First-principles data

We ran WC on GaAlBAs<sub>3</sub> in #156 and found that its volume is 19.8 Å³ per atom.
As measured, TaB2 (P6/mmm) has a volume of 8.90 Å³/atom (diffraction). When AlB2-type TaB2 in P6/mmm is calculated with DFT (r2SCAN), the volume is 9.1 Å³ per atom.